Calculated properties

| formula | symmetry | case | method | remark | result | lab value |
|---|---|---|---|---|---|---|
| Ti₂Sn₃Se₁₀ | C2/m | nanosheet, layer count 2 | rVV10 | - | WF 5.94 eV | - |
| MgHfNi4 | F-43m | neutral Hf vacancy, 24-atom cell, from the pure elements | AM05 | doubtful: it includes the strain energy of another functional's geometry | energy of formation 3.24 eV | - |
| Ag5Cu4 | R3 | - | r2SCAN+SOC | doubtful: it includes the strain energy of another functional's geometry | formation energy per atom 0.12 eV/atom | - |
| Cd₃Zn₂Te₅(010) surface | Cm | 8.9 Å thick film | HISS | doubtful: it includes the strain energy of another functional's geometry | surface energy 0.27 J m⁻² | - |
| HfPo | P6₃/mmc | neutral Po-site vacancy (V_Po), 36-atom cell, Hf-rich growth conditions | r2SCAN+D3(BJ) | doubtful: it includes the strain energy of another functional's geometry | energy of formation 0.83 eV | - |
| Te₂Se | - | neutral Te-site vacancy (V_Te) (6-fold site) in a sheet, 48-site supercell | r²SCAN | doubtful | electron affinity χ 4.84 eV | - |
| beta-Ni₂P₂O₇(110) surface | - | 5.0 Å thick film | vdW-DF-cx | not the ground state | net magnetic moment μ 0.36 Bohr magnetons per atom | - |
| La3Au3Sb4 | I-43d | Bi substituting for Sb, 1 in 16 | DD-r2SCANH | - | calculated widest gap in the density of states around E_F 0.955 eV; calculated electronic gap between occupied and empty levels 0.955 eV | undoped La3Au3Sb4 (I-43d): band gap = 0.15 eV (polycrystal, optical reflectivity) |